Computed values

## Na$_{3}$AsS$_{4}$ in Pmn2$_{1}$, No. 31, in the Ag$_{3}$AsS$_{4}$ lattice
HSE06 results
computed direct gap E$_{g}$,dir: 3.029 eV

## fluorite-type SiO2 in Fm-3m
PBEsol+D3 results
computed direct gap E$_{g}$,dir: 1.750 eV
measured: SiO2 (P42/mnm): optical gap = 8.75 eV (single crystal, 290 K, optical absorption threshold)